With PET-OMat-S (machine-learned potential), we obtain for RuAgCu (space group P3m1, #156) a C44 of 44.85 GPa, a Hill-averaged Poisson ratio of 0.335, a polycrystalline longitudinal sound velocity of 4.818 km s⁻¹, a shear sound speed (polycrystalline) of 2.398 km s⁻¹ and a Debye temperature from elastic wave velocities of 328.8 K.

With PET-MAD-S 1.6 (machine-learned potential), we obtain for HfSiC2 (space group P63mc, #186) a C44 of 42.30 GPa, a Hill-averaged Poisson ratio of 0.308, a polycrystalline longitudinal sound velocity of 5.918 km s⁻¹, a shear sound speed (polycrystalline) of 3.117 km s⁻¹ and a Debye temperature from elastic wave velocities of 440.0 K.

With PET-MAD-S 1.6 (machine-learned potential), we obtain for CsI (space group P63/mmc, #194) (P = 1 GPa) a C44 of 11.28 GPa.

With SevenNet-l3i5 (machine-learned potential), we obtain for AuCu3O2 (space group R-3m) a C44 of 4.80 GPa, a Hill-averaged Poisson ratio of 0.482, a polycrystalline longitudinal sound velocity of 3.172 km s⁻¹, a shear sound speed (polycrystalline) of 0.585 km s⁻¹ and a Debye temperature from elastic wave velocities of 82.70 K.

With PET-OMat-S (machine-learned potential), we obtain for IrCo3GeSi3 (space group R3, #146) a C44 of 84.57 GPa, a Hill-averaged Poisson ratio of 0.317, a polycrystalline longitudinal sound velocity of 5.867 km s⁻¹, a shear sound speed (polycrystalline) of 3.037 km s⁻¹ and a Debye temperature from elastic wave velocities of 442.0 K.

With PET-OMAD-S (machine-learned potential), we obtain for W3Nb2 (space group I4/mmm, #139) a C44 of 77.80 GPa, a Hill-averaged Poisson ratio of 0.338, a polycrystalline longitudinal sound velocity of 4.750 km s⁻¹, a shear sound speed (polycrystalline) of 2.348 km s⁻¹ and a Debye temperature from elastic wave velocities of 309.1 K.

Calculations on In4Al2N3Sb3 (space group P3m1, #156) with PET-OMat-S (machine-learned potential) yield a C44 of 11.61 GPa, a Hill-averaged Poisson ratio of 0.401, a polycrystalline longitudinal sound velocity of 3.551 km s⁻¹, a shear sound speed (polycrystalline) of 1.443 km s⁻¹ and a Debye temperature from elastic wave velocities of 171.2 K.

Calculations on MgSnN2 (space group P3m1, #156) with DFT (PBEsol) yield a C44 of 48.17 GPa.

With MACE-MPA-0 (machine-learned potential), we obtain for Ba2TiSnO6 (space group P4/mmm, #123) (keeping the Sr2TiSnO6 lattice) a C44 of 110.0 GPa.

With PET-MAD-S 1.6 (machine-learned potential), we obtain for Rb2PbCdF6 (space group P4/mmm, #123) a C44 of 8.59 GPa.

In the lab, MoP (hexagonal WC-type, P-6m2) shows a Debye temperature of 573 K (single crystal, calorimetric, specific heat). With DFT-LDA, we obtain for MoP (space group I41md) (remark: doubtful: differences from other cells or methods may come from unequal k-meshes, smearings or other settings) a C44 of 113.8 GPa, a Hill-averaged Poisson ratio of 0.285, a polycrystalline longitudinal sound velocity of 7.404 km s⁻¹, a shear sound speed (polycrystalline) of 4.057 km s⁻¹ and a Debye temperature from elastic wave velocities of 558.3 K.

With PET-OMat-S (machine-learned potential), we obtain for Hf4TiGeSi2O16 (space group P-4m2, #115) a C44 of 73.05 GPa, a Hill-averaged Poisson ratio of 0.320, a polycrystalline longitudinal sound velocity of 6.842 km s⁻¹, a shear sound speed (polycrystalline) of 3.519 km s⁻¹ and a Debye temperature from elastic wave velocities of 519.3 K.

With PET-MAD-S 1.6 (machine-learned potential), we obtain for Hf2TiC2N (space group I4mm, #107) a C44 of 149.8 GPa, a Hill-averaged Poisson ratio of 0.186, a polycrystalline longitudinal sound velocity of 6.512 km s⁻¹, a shear sound speed (polycrystalline) of 4.042 km s⁻¹ and a Debye temperature from elastic wave velocities of 587.5 K.

With PET-MAD-S 1.6 (machine-learned potential), we obtain for WMoN2 (space group P63/mmc, #194) a C44 of 163.3 GPa.

Calculations on Y2Sc2AlN5 (space group R3m) with PET-OMAD-S (machine-learned potential) yield a C44 of 124.3 GPa, a Hill-averaged Poisson ratio of 0.231, a polycrystalline longitudinal sound velocity of 8.298 km s⁻¹, a shear sound speed (polycrystalline) of 4.909 km s⁻¹ and a Debye temperature from elastic wave velocities of 711.0 K.

In the lab, Zn2SiO4 (willemite, R-3) shows a Debye temperature of 815 K (298 K, calorimetric, effective value from heat capacity at room temperature). With PET-OMat-S (machine-learned potential), we obtain for Zn2SiO4 (space group I-42m, #121) a C44 of 52.96 GPa, a Hill-averaged Poisson ratio of 0.339, a polycrystalline longitudinal sound velocity of 5.997 km s⁻¹, a shear sound speed (polycrystalline) of 2.960 km s⁻¹ and a Debye temperature from elastic wave velocities of 422.6 K.

With PET-MAD-S 1.6+D3(BJ) (machine-learned potential), we obtain for ScInN2 (space group R-3m, #166) a C44 of 95.52 GPa, a Hill-averaged Poisson ratio of 0.252, a polycrystalline longitudinal sound velocity of 7.371 km s⁻¹, a shear sound speed (polycrystalline) of 4.247 km s⁻¹ and a Debye temperature from elastic wave velocities of 617.2 K.

Measurements on TiN (Fm-3m) find a C44 of 163 GPa (cubic), a Poisson's ratio of 0.19 (polycrystal, 298 K), a longitudinal speed of sound of 9.4 km/s (Brillouin scattering), a transverse speed of sound of 5.72 km/s (Brillouin scattering) and a Debye temperature of 636 K (B1, calorimetric, computed per mole of metal atoms only, low-temperature specific heat). Calculations on TiN with DFT (PBE) yield a C44 of 167.9 GPa, a Hill-averaged Poisson ratio of 0.225, a polycrystalline longitudinal sound velocity of 9.949 km s⁻¹, a shear sound speed (polycrystalline) of 5.930 km s⁻¹ and a Debye temperature from elastic wave velocities of 920.1 K.

With WC, we obtain for SiSn (space group F-43m) a C44 of 47.79 GPa, a Hill-averaged Poisson ratio of 0.244, an empirically predicted hardness H_V of 5.777 GPa, a polycrystalline longitudinal sound velocity of 4.998 km s⁻¹, a shear sound speed (polycrystalline) of 2.907 km s⁻¹ and a Debye temperature from elastic wave velocities of 320.4 K.

As measured, W (Im-3m) has a C44 of 151 GPa (bcc, single crystal, 298 K). With DFT (PBEsol), we obtain for W a C44 of 152.1 GPa.

With MEAM (force field), we obtain for MnFeNi6 (space group P4/mmm, #123) a C44 of 100.8 GPa.

With PBE+D3(BJ), we obtain for MnCl2 (space group P42/nmc, #137) (remark: not the ground state) a C44 of 8.92 GPa and a highest spin moment of any atom of 4.302 μB.

With GFN1-xTB (tight binding), we obtain for SnGe3 (space group P-4m2, #115) a C44 of 32.04 GPa, a Hill-averaged Poisson ratio of 0.328, an empirically predicted hardness H_V of 4.048 GPa, a polycrystalline longitudinal sound velocity of 4.418 km s⁻¹, a shear sound speed (polycrystalline) of 2.236 km s⁻¹ and a Debye temperature from elastic wave velocities of 251.7 K.

As measured, SnO2 (P42/mnm) has a C44 of 103.7 GPa (single crystal). Calculations on tetragonal rutile SnO2 with DFT (PBEsol) yield a C44 of 89.11 GPa.